First-principles data

r²SCAN0 gives Ca$_2$HgP$_2$ (I4/mmm, #139) a cell volume per atom of 27.3 Å^3/atom.
SevenNet-l3i5 (machine-learned potential) gives Zr3Sb2O3 (Cmcm) (remark: doubtful: it relaxed to a cell whose proportions differ from the given one's by over 8%) a cell volume per atom of 23.2 Å^3/atom.
r²SCAN gives AlLi$_2$S$_2$Se$_2$Tl (C2, #5) a cell volume per atom of 23.2 Å^3/atom.
r²SCAN predicts that In$_3$PSe$_3$TeZn (P1, #1) has a cell volume per atom of 28.5 Å^3/atom.
PBEsol gives NNbTi (P4/nmm, #129) a cell volume per atom of 12.7 Å^3/atom.
r²SCAN gives IrMoPd$_2$ (Cmcm, #63) a cell volume per atom of 14.7 Å^3/atom.
r²SCAN gives Ni2ZnSb (Fm-3m) a cell volume per atom of 13.6 Å^3/atom.
PBEsol predicts that BiLu$_2$O$_2$PPd$_2$ (P4mm, #99) has a cell volume per atom of 17.5 Å^3/atom.
r²SCAN gives MgS$_2$SeZn$_2$ (I$\bar{4}$m2, #119) a cell volume per atom of 21.6 Å^3/atom.
WC predicts that NbSn (P213) has a cell volume per atom of 19.7 Å^3/atom.
AM05 gives Al$_3$Ge$_2$PtZr$_3$ (P$\bar{6}$2m, #189) a cell volume per atom of 17.2 Å^3/atom.
HSE06 gives CdHg3Te4 (I-42m) (at 3 GPa) a cell volume per atom of 33.2 Å^3/atom.
rVV10 predicts that SrCaI4 (P2/m) (+2% biaxial strain in the (100) plane) has a cell volume per atom of 43.3 Å^3/atom.
MACE-MPA-0 (machine-learned potential) predicts that ordered GeS$_{0.2}$Se$_{0.8}$ (I4/mmm, #139) has a cell volume per atom of 22.2 Å^3/atom.
LDA predicts that 1T-hafnium diselenide (P$\bar{3}$m1, #164) (-0.8% uniaxial strain parallel to [1$\bar{1}$00]) has a cell volume per atom of 23.0 Å^3/atom.
PET-MAD-S 1.6 (machine-learned potential) predicts that Cl$_6$CsLiTe (P312, #149) (at p = 4 GPa) has a cell volume per atom of 27.1 Å^3/atom.
r²SCAN+D3(BJ)-ATM+SOC predicts that Pt8Pd (I4/mmm) has a cell volume per atom of 15.2 Å^3/atom.
r²SCAN predicts that barium metatantalate (C2/m, #12) has a cell volume per atom of 15.7 Å^3/atom.
HSE06 predicts that GePb$_5$Sn$_2$ (Cmm2, #35) (+1% equibiaxial strain in (001)) has a cell volume per atom of 37.8 Å^3/atom.
HSE06 gives LaCuO3 (R-3c) a cell volume per atom of 11.4 Å^3/atom. When LaCuO3 (R-3c) is measured, the volume is 11.54 Å³/atom (diffraction).
LDA predicts that ZnHgTi2O6 (R3) has a cell volume per atom of 10.8 Å^3/atom.
r²SCAN gives Ge$_3$Rh$_5$ (Cmmm, #65) a cell volume per atom of 13.9 Å^3/atom.
SevenNet-0 (machine-learned potential) gives BeCdGe2As4 (I-4) a cell volume per atom of 23.1 Å^3/atom.
r²SCAN predicts that ZnCdAlGa3O8 (P-1) has a cell volume per atom of 10.6 Å^3/atom.
PBEsol predicts that Lu$_2$O$_7$ScTa (Cmcm, #63) has a cell volume per atom of 12.2 Å^3/atom.
PET-OMat-S (machine-learned potential) predicts that ScAl2B6 (P6/mmm) has a cell volume per atom of 8.9 Å^3/atom.
PBEsol predicts that Pd$_3$S$_2$Sn$_2$ (R$\bar{3}$m, #166) has a cell volume per atom of 18.8 Å^3/atom.
HSE06 gives Co$_3$Ga$_2$Ge (Cmmm, #65) a cell volume per atom of 11.8 Å^3/atom.
r²SCAN predicts that CN$_3$NbTi$_3$ (P4/mmm, #123) has a cell volume per atom of 10.0 Å^3/atom.
CHGNet 0.3.0 (machine-learned potential) predicts that Ru$_3$Zr$_5$ (P4/mmm, #123) (-0.75% uniaxial strain parallel to [110]) has a cell volume per atom of 19.3 Å^3/atom.
LDA predicts that C$_3$Ge$_7$Si$_4$ (R3m, #160) has a cell volume per atom of 16.5 Å^3/atom.
SOGGA predicts that ZrRu3C (Pm-3m) has a cell volume per atom of 13.2 Å^3/atom.